{"compound": "tetragonal CoPt2Cu", "space_group": "P4/mmm, no. 123", "method": "SCAN", "remark": "doubtful: it includes the strain energy of another functional's geometry", "enthalpy of formation [eV atom⁻¹]": -0.24}
{"compound": "tetragonal Cd4HgTe5", "space_group": "I-4m2, no. 119", "method": "r2SCAN", "mh* (harmonic average over directions) [mₑ]": 0.162}
{"compound": "cubic NbSi", "space_group": "Pm-3m, no. 221", "method": "HSE06", "remark": "doubtful: it includes the strain energy of another functional's geometry", "total energy with respect to the Cmcm structure [meV atom⁻¹]": 481.6}
{"compound": "rhombohedral PbBrI", "space_group": "R-3m, no. 166", "system": "at 2 GPa", "method": "HISS", "computed min. direct gap [eV]": 2.881}
{"compound": "trigonal BiSCl (bismuth sulfochloride)", "space_group": "P3m1, no. 156", "method": "r²SCAN+D3(BJ)", "cell volume per atom [Å^3/atom]": 28.1, "measured": "BiSCl (Pnma): volume 25.79 Å³/atom (diffraction)"}
{"compound": "tetragonal MgYScPt2", "space_group": "I-4m2, no. 119", "method": "PBEsol", "lowest optical phonon frequency at Γ (imaginary shown as negative) [1/cm]": 70.44}
{"compound": "orthorhombic BaCu2O3", "space_group": "Cmmm, no. 65", "method": "MACE-MPA-0 (machine-learned potential)", "VRH shear modulus G [GPa]": 42.86, "Hill Young's modulus EH [GPa]": 109.9, "polycrystalline Poisson's ratio ν (Hill average)": 0.282, "polycrystalline longitudinal elastic wave velocity vl [km s⁻¹]": 5.035, "isotropic aggregate VS [km s⁻¹]": 2.775, "ΘD (elastic) [K]": 369.0}
{"compound": "tetragonal NbCo2Ni", "space_group": "P4/mmm, no. 123", "method": "PBEsol", "enthalpy of formation [eV atom⁻¹]": -0.25}
{"compound": "CaZn2Al2", "space_group": "I4/mmm", "method": "HSE06", "remark": "doubtful: it includes the strain energy of another functional's geometry", "enthalpy of formation [eV atom⁻¹]": -0.28}
{"compound": "tetragonal Fe2CoNiPd4P4", "space_group": "I-42m, no. 121", "system": "under +2.25% shear between [100] and [001]", "method": "mTASK", "D(E) averaged from about 0.4 eV below to about 0.4 eV above EF [states/eV per atom]": 0.324}
{"compound": "BaMnGe", "space_group": "P4/nmm", "system": "-3% biaxial strain in the (100) plane, other dimensions held", "method": "LDA", "magnetization M [Bohr magnetons per atom]": 1.02}
{"compound": "rhombohedral InAlS3", "space_group": "R3c, no. 161", "system": "ε_[0001] = -4.5%, uniaxial", "method": "DSH", "computed band gap Eg [eV]": 2.89}
{"compound": "monoclinic SnSi3", "space_group": "Cm, no. 8", "system": "+3% biaxial strain parallel to (001)", "method": "HSE06", "computed band gap Eg [eV]": 0.69}
{"compound": "Nb6InSn", "space_group": "Pm-3", "system": "+2% uniaxial strain along [001]", "method": "HSE06", "D(E) averaged from about 0.2 eV below to about 0.2 eV above EF [states/eV per atom]": 1.012}
{"compound": "monoclinic Mg2AgInSe4", "space_group": "Cm, no. 8", "method": "HSE06", "cell volume per atom [Å^3/atom]": 27.3}
{"compound": "orthorhombic CuGe2P3", "space_group": "Imm2, no. 44", "method": "HSE06", "cell volume per atom [Å^3/atom]": 19.2}